According to HSE06@PBE, montroydite (mercuric oxide) in Pnma, #62 has a calculated E_g^dir of 2.683 eV.

At the EDIP (force field) level, 21R-silicon carbide in R3m, #160 shows a volume per atom of 10 Å3/atom. Experimentally, SiC (P3m1) has a volume of 10.35 Å³/atom (diffraction).

According to PBEsol, Sn2CGe in P3m1 has an incompressibility of 74 GPa.

According to LAK, Cs2LiSbCl6 in P4/mmm (P4/mmm order with 33% unlike pairs) has a calculated E_g of 0.8 eV.

At the PET-OMAD-S (machine-learned potential) level, ZrVSi2 in Pmc21 shows a G_VRH of 92.45 GPa and an isotropic Young's modulus in the Voigt–Reuss–Hill (VRH) scheme of 230.6 GPa.

At the SevenNet-0 (machine-learned potential) level, SnZrPb2O6 in P4/mmm, #123 shows a volume per atom of 14 Å3/atom.

According to r2SCAN, VCaAsO6 in Cm, #8 (+1% biaxial strain in the (001) plane, other dimensions held) has a mean distance to the closest neighbouring atom of 1.767 Å, a minimum distance from O to its nearest neighbors of 1.625 Å and a longest O bond length in the first coordination shell of 1.967 Å.

At the r2SCAN level, WSO6 in P4mm, #99 shows a formation energy from the elements of -1.4 eV per atom.

According to AM05, Pb2ZrTiO6 in I4mm has a volume per atom of 13 Å3/atom.

At the SCAN level, Mo2W3 in Fmmm, #69 shows a DOS near E_F (about ±0.2 eV) of 0.487 states/eV per atom.

According to PBEsol, chromium phosphide in Fm-3m, #225 has a volume per atom of 14 Å3/atom. Measurements on CrP (Pnma) find a volume of 12.47 Å³/atom (diffraction).

According to PET-OMAD-S (machine-learned potential), Ga5P2As2Sb in R3m, #160 (+3% biaxial strain in the (0001) plane) has a volume per atom of 24 Å3/atom.